Computed values

| Crystal | Symmetry | System | lab value | Theory | Calculated bandgap [eV] |
|---|---|---|---|---|---|
| cubic antiperovskite Mg3NSb | - | at the lattice parameters of Mg3NBi | Mg3NSb (Pm-3m): smallest direct gap 1.3 eV (film, 295 K, optical absorption onset) | PBEsol | 0.68 |
| Al3As2Sb | Imm2 | +4.5% biaxial strain in the (010) plane | - | r2SCAN | 1.25 |